Simulation summary

compound; symmetry; case; functional; theoretical band gap [eV]; experimental value
ordered GaSe0.5S0.5; -; 2D sheet; HSE; 3.20; -
TlCdCl3; Pm-3m; -; GW (G₀W₀@LDA); 3.65; -
Ti2W2C3N; Fmm2; -; r²SCAN; 0.00; -
α-SnO; P4/nmm; -; r²SCAN; 0.26; band gap 0.7 eV